## ZrIrPtNi in Pmmm
DFT-r2SCAN results
spin polarisation near the Fermi level: -59.21 %
largest spin moment on one atom: 0.517 μB

## TiCu₂ in Fd-3m
SOGGA11 results
remark: without LO-TO splitting
highest zone-center phonon: 321 cm-1

## InGa3PBi3 in Pmm2
DFT (LDA) results
density of states within about 0.2 eV of the Fermi level: 0.146 states/eV per atom

## LaAgOSe in P4/nmm, -1% uniaxial strain along [001]
DFT-PBEsol results
remark: doubtful
static dielectric constant: 21.8

## ZrAu in P4/nmm
DFT-PBEsol results
volume: 19.3 Å³/atom

## Cs₂PdF₆ in P-3m1
SevenNet-l3i5 (machine-learned potential) results
formation energy: -2.15 eV/atom

## Ta₂Au₃ in P4/nmm
DFT-PBEsol results
remark: without LO-TO splitting
highest zone-center phonon: 160 cm-1

## NiAs-type scandium monotelluride, ε_[1-100] = +1%, uniaxial
DFT-HSE06 results
lowest optical phonon at the zone centre (negative if imaginary): 120.9 cm⁻¹

## ordered MgS₀.₈Te₀.₂ in I-4m2
DFT-PBEsol results
density: 2.565 g/cm³
mean distance to the nearest neighbour: 2.490 Å
lattice constant a: 4.134 Å
lattice constant c: 28.60 Å
mean distance from the Mg site to its 4 nearest neighbours: 2.517 Å

## InCu₄Sn in F-43m, constrained to the AgCu₄Sn lattice
TPSS results
density of states within about 0.2 eV of the Fermi level: 0.234 states/eV per atom

## Al2SSe2 in Cc, +2% biaxial strain in the (010) plane, other dimensions held
DFT (LDA) results
energy relative to the unstrained cell: 4.483 meV/atom
mean in-plane stress, positive in tension: 1.582 GPa

## Ti2RhZn in Fm-3m
DFT-PBEsol results
remark: without LO-TO splitting
highest zone-center phonon: 231 cm-1

## K₂CdSnS₄ in I-42m, pressure: 6 GPa
DFT-r2SCAN results
static dielectric constant: 8.0

## ScCo₂Sn in Fm-3m, (001) in-plane biaxial strain of -1.5%
DFT-r2SCAN results
density of states within about 0.2 eV of the Fermi level: 0.402 states/eV per atom
mean Fermi velocity: 4.387 10⁵ m/s
spin polarisation near the Fermi level: 34.63 %
largest spin moment on one atom: 0.865 μB
energy relative to the unstrained cell: 5.200 meV/atom
mean in-plane stress, positive in tension: -3.883 GPa
measured: unstrained ScCo2Sn (Fm-3m): ordered moment = 0.55 μB (for Co, magnetization at 5 K)

## HfPtS3Te in P3m1
optB88-vdW results
remark: doubtful: the gap is so narrow that the bands may be inverted
electron effective mass: 0.66 m_e

## Al₂C in P6₃/mmc
rVV10 results
remark: without LO-TO splitting
highest zone-center phonon: 635 cm-1

## n = 2 Ruddlesden–Popper Sr₃Ti₂O₇, (001) in-plane biaxial strain of +0.8%
DFT-PBEsol results
lowest optical phonon at the zone centre (negative if imaginary): 37.44 cm⁻¹
mean electronic relative permittivity: 5.422
long-wavelength refractive index (mean over directions): 2.329
birefringence (extraordinary less ordinary index): -0.045
measured: unstrained Sr3Ti2O7 (I4/mmm): electronic permittivity = 4.7 (powder, infrared reflectivity fit)

## ZrTaB₄ in P6/mmm, periodic 1/1 multilayer
DFT-r2SCAN results
density of states within about 0.4 eV of the Fermi level: 0.223 states/eV per atom
Drude plasma energy (mean over directions): 7.408 eV
Drude plasma energy (in the basal plane): 7.597 eV
Drude plasma energy (along c): 7.013 eV
resistivity times mean free path, ρλ (mean over directions): 8.941 10⁻¹⁶ Ω m²
resistivity times mean free path, ρλ (in the basal plane): 8.537 10⁻¹⁶ Ω m²

## Zr₂MoRh in P4/mmm
SevenNet-l3i5 (machine-learned potential) results
elastic constant C44: 17.41 GPa
Poisson's ratio (Hill average): 0.435
longitudinal speed of sound in a polycrystal: 4.650 km/s
transverse speed of sound in a polycrystal: 1.577 km/s
elastic Debye temperature: 201.5 K

## CaMg₂Ag₃ in P4/mmm
DFT-PBEsol results
density of states within about 0.2 eV of the Fermi level: 0.388 states/eV per atom

## LaPtZn in P63/mmc
HSE12 results
remark: without LO-TO splitting
highest zone-center phonon: 188 cm-1

## MgCuIn in F-43m
optPBE-vdW results
elastic constant C44: 21.57 GPa
Poisson's ratio (Hill average): 0.317
longitudinal speed of sound in a polycrystal: 3.966 km/s
transverse speed of sound in a polycrystal: 2.053 km/s
elastic Debye temperature: 248.6 K

## CoNi₂MgC in P4/mmm
DFT-PBEsol results
volume: 10.6 Å³/atom

## Sr₂Y₃ScO₈ in Pmn2₁
r²SCAN+D3(BJ)-ATM results
calculated band gap: 4.18 eV